{"formula": "AgBe2AlO4", "sg": "R-3m", "xc": "HSE", "V/N [Å^3/atom]": 8.8}
{"formula": "TlBiSi2O6", "sg": "C2/c", "xc": "r²SCAN", "V/N [Å^3/atom]": 14.2}
{"formula": "CaLaAlSiTe2", "sg": "R-3m", "xc": "r2SCAN+rVV10", "V/N [Å^3/atom]": 29.9}
{"formula": "BaIrIn6", "sg": "P4/mmm", "xc": "r²SCAN", "V/N [Å^3/atom]": 26.2}
{"formula": "MgRh2Ga", "sg": "Fm-3m", "xc": "r²SCAN", "V/N [Å^3/atom]": 13.9}
{"formula": "Sr5Bi2Te2", "sg": "R3", "xc": "r2SCAN+rVV10", "V/N [Å^3/atom]": 36.9}
{"formula": "AgCuGa2Te2Se2", "sg": "C2", "xc": "r2SCAN+rVV10", "V/N [Å^3/atom]": 25.6}
{"formula": "MgPd", "sg": "P4/mmm", "xc": "r²SCAN", "V/N [Å^3/atom]": 15.7, "measured": "MgPd (Pm-3m): volume 15.19 Å³/atom (diffraction)"}
{"formula": "LiBeB5As", "sg": "Cmce", "xc": "r2SCAN+rVV10", "V/N [Å^3/atom]": 9.5}
{"formula": "LiCdBeGaO4", "sg": "Pc", "xc": "r²SCAN", "V/N [Å^3/atom]": 10.7}
{"formula": "tellurium(IV) oxide", "sg": "Ia-3", "xc": "r2SCAN+rVV10", "V/N [Å^3/atom]": 15.3, "measured": "TeO2 (P41212): volume 14.66 Å³/atom (diffraction)"}
{"formula": "silver vanadium trioxide", "sg": "Cmcm", "xc": "r²SCAN", "V/N [Å^3/atom]": 16.6, "measured": "AgVO3 (C2/c): volume 14.08 Å³/atom (diffraction)"}
{"formula": "La6IrGa2", "sg": "P-62m", "xc": "GGA-PBEsol", "V/N [Å^3/atom]": 27.8}
{"formula": "La2Zr3N6", "sg": "C2/m", "xc": "r²SCAN", "V/N [Å^3/atom]": 15.4}
{"formula": "SbCNS3F6", "sg": "P-1", "xc": "r2SCAN+rVV10", "V/N [Å^3/atom]": 15.6, "measured": "volume 16.53 Å³/atom (173 K, diffraction)"}
{"formula": "Rb3LiO2", "sg": "C2/m", "xc": "r²SCAN", "V/N [Å^3/atom]": 21.5}
{"formula": "Ce4C3N", "sg": "Pm-3m", "xc": "r²SCAN", "V/N [Å^3/atom]": 17.2}
{"formula": "AgFeO3", "sg": "Pnma", "xc": "r2SCAN+U", "V/N [Å^3/atom]": 11.5}
{"formula": "RbTi3N4", "sg": "P21/m", "xc": "r²SCAN", "V/N [Å^3/atom]": 16.1}
{"formula": "Mg3Al2Ge3P8", "sg": "P-4", "xc": "r²SCAN", "V/N [Å^3/atom]": 21.6}
{"formula": "Cu2Ta3S6", "sg": "P63/mmc", "xc": "r²SCAN", "V/N [Å^3/atom]": 17.3}
{"formula": "Sr6Ca2As2Te5", "sg": "R-3m", "xc": "r2SCAN+rVV10", "V/N [Å^3/atom]": 34.8}
{"formula": "Cu5NiMn6O16", "sg": "C2221", "xc": "r2SCAN+U", "V/N [Å^3/atom]": 10.2}
{"formula": "Ac2Te3", "sg": "Fddd", "case": "no spin", "xc": "r2SCAN+rVV10", "V/N [Å^3/atom]": 45.5}
{"formula": "indium metal", "sg": "P-3m1", "case": "no spin", "xc": "r2SCAN+rVV10", "V/N [Å^3/atom]": 26.2, "measured": "In (I4/mmm): volume 25.49 Å³/atom (diffraction)"}
{"formula": "La3Y5Mg4Te4Se12", "sg": "Pm", "xc": "HSE", "V/N [Å^3/atom]": 31.2}
{"formula": "Y5Pd3", "sg": "P63/mcm", "xc": "r²SCAN", "V/N [Å^3/atom]": 24.4}
{"formula": "CaIn2TeSe6", "sg": "C2/m", "xc": "r2SCAN+rVV10", "V/N [Å^3/atom]": 27.8}
{"formula": "Co2GeSb3", "sg": "Pm", "xc": "r²SCAN", "V/N [Å^3/atom]": 19.0}
{"formula": "barium metatitanate", "sg": "Cmcm", "xc": "r²SCAN", "V/N [Å^3/atom]": 18.0, "measured": "BaTiO3 (R3m): volume 12.84 Å³/atom (diffraction)"}
{"formula": "Ir2Be2Zn", "sg": "I4/mmm", "xc": "r²SCAN", "V/N [Å^3/atom]": 11.4}
{"formula": "ordered Mg0.5Cd0.5S", "sg": "P41212", "xc": "HSE", "V/N [Å^3/atom]": 25.2}